Calculated properties

AgBiNCl (space group R3m) | rev-vdW-DF2 | formation energy: 0.1 eV per atom
FeCo3 (space group Pm-3m) | GGA-PBE | density of states within about 0.2 eV of the Fermi level: 1.058 states/eV per atom | spin polarisation near the Fermi level: -53.95 % | largest spin moment on one atom: 2.530 μB
alpha-LiAlO2 (space group R-3m), -1% biaxial strain in the (0001) plane | HSE06@PBE | calculated band gap: 8.6 eV
BiLiO2 (space group R-3m) | LDA | volume: 13 Å³ per atom [experiment: BiLiO2 (Ibam): volume 14.51 Å³/atom (diffraction)]
W2V4RuTiO20 (space group Pm), under uniaxial strain of +2.4% in the [001] direction | PET-OMAD-S (machine-learned potential) | volume: 16 Å³ per atom
V3Ge (space group Pm-3m) | GGA-PBEsol | volume: 13 Å³ per atom [experiment: V3Ge (Pm-3n): volume 13.55 Å³/atom (diffraction)]
Zn2Mg3S5 (space group Immm), under uniaxial strain of -1% in the [010] direction | GGA-PBE | volume: 18 Å³ per atom
Ba3TiSn2O9 (space group P-3m1) | SevenNet-l3i5 (machine-learned potential) | shear modulus (Hill average): 92.43 GPa | Young's modulus (Hill average): 229.3 GPa | elastic constant C11: 273.0 GPa | elastic constant C12: 86.39 GPa | elastic constant C13: 82.22 GPa | elastic constant C33: 278.4 GPa
rock-salt NaF (space group Fm-3m) | PBE0@PBE | calculated band gap: 8.9 eV [experiment: band gap 11.5 eV]
NaGe2N3 (space group Cmc21), -2.25% uniaxial strain along [010], other dimensions held | HSE06@PBE | calculated smallest direct gap: 3.930 eV
AlAgCo2 (space group P-6m2) | SevenNet-0 (machine-learned potential) | volume: 13 Å³ per atom
rock-salt SnTe | HSE | calculated smallest direct gap: 0.348 eV [experiment: band gap 0.3 eV (NaCl type)]
Re3WS2Se6 (space group P3m1) | PBE+rVV10L (remark: doubtful: it includes the strain energy of another functional's geometry) | formation energy: -0.3 eV per atom
SiSn (space group P-3m1) | PET-MAD-S 1.6 (machine-learned potential) | shear modulus (Hill average): 25.77 GPa | Young's modulus (Hill average): 66.82 GPa | elastic constant C11: 81.85 GPa | elastic constant C12: 35.29 GPa | elastic constant C13: 35.67 GPa | elastic constant C33: 122.5 GPa
AlAgLi2 (space group F-43m), in the unit cell of Li2AgSn | PET-OMat-S (machine-learned potential) (remark: without LO-TO splitting) | highest zone-center phonon frequency: 323 cm⁻¹
HfSnSi2O8 (space group I-4m2), +3% shear strain between [100] and [001] | GGA-PBE | lowest optical phonon at the zone centre (negative if imaginary): 135.2 cm⁻¹ | mean electronic relative permittivity: 3.981 | long-wavelength refractive index (mean over directions): 1.995
NiO (space group R-3m), under uniaxial strain of +3% in the [11-20] direction | rigid-ion Morse (force field) | energy relative to the unstrained cell: 6.959 meV/atom | uniaxial stress, positive in tension: 7.944 GPa
SnCdCu2Te2S2 (space group Fmm2), (001) in-plane biaxial strain of +3%, no out-of-plane cell relaxation | HSE06+D3(BJ)-ATM | calculated smallest direct gap: 0.429 eV
Mo6Co6B (space group Fd-3m) | GGA-PBE | net magnetic moment: 0.1 μB per atom
InAgTe2 (space group R-3m) | GGA-PBEsol | volume: 26 Å³ per atom [experiment: InAgTe2 (I-42d): volume 33.02 Å³/atom (diffraction)]
Ga4PN3 (space group P-43m), at 5 GPa | SevenNet-l3i5+D3(BJ) (machine-learned potential) | volume: 13 Å³ per atom
ZnHgSeTe (space group P3m1) | MACE-MPA-0 (machine-learned potential) | elastic constant C44: 14.77 GPa | Poisson's ratio (Hill average): 0.321 | longitudinal speed of sound in a polycrystal: 3.135 km/s | transverse speed of sound in a polycrystal: 1.610 km/s | elastic Debye temperature: 172.3 K
ZnMgO2 (space group P3m1), P3m1 configuration, 33% heteroatomic pairs | r²SCAN (remark: doubtful: it includes the strain energy of another functional's geometry) | energy relative to the P3m1 order with 17% unlike pairs: -3.377 meV/atom
BiLi2AsF12 (space group P-1) | HSE06@PBE | calculated band gap: 4.9 eV
GeSi2O6 (space group C222) | GGA-PBEsol (remark: doubtful) | hole mass (harmonic mean over directions): 3.042 m_e
zinc-blende CdS (space group F-43m), +2% uniaxial strain along [111] | PBE+D3(BJ) (remark: without LO-TO splitting) | highest zone-center phonon frequency: 231 cm⁻¹ [experiment: CdS (F-43m): highest zone-centre phonon 246 cm⁻¹ (film, 4.1 nm, 100 K, in situ resonant Raman)]
hexagonal HfB2 | GGA-PBE | volume: 10 Å³ per atom [experiment: volume 9.90 Å³/atom (diffraction)]
CdLi6O4 (space group P4_2/nmc) | HSE | calculated band gap: 4.3 eV
AgLiCl2 (space group R-3m), under uniaxial strain of -1% in the [0001] direction | PBE+D3(BJ) | calculated band gap: 2.7 eV
elpasolite AgCs2SbCl6, +2% biaxial strain parallel to (110) | GGA-PBEsol | volume: 30 Å³ per atom [experiment: unstrained AgCs2SbCl6 (Fm-3m): volume 30.32 Å³/atom (213 K, diffraction)]
CoZnO2 (space group R-3m), started as R-3m | PBE+U (remark: not the ground state; doubtful: it includes the strain energy of another functional's geometry) | energy relative to the P3m1 structure: 90.22 meV/atom
GeC4Si3 (space group P3m1), at 20 GPa | RPBE+D3(BJ) | calculated band gap: 1.3 eV